{"compound": "CaAu2GeS2Se2", "space_group": "P21212", "method": "DFT-HSE06", "volume [A^3/atom]": 26}
{"compound": "cubic TiO2", "space_group": "Fm-3m", "method": "vdW-DF2", "volume [A^3/atom]": 10, "observed": "TiO2 (P42/mnm): volume = 10.39 Å³/atom (300 K, diffraction)"}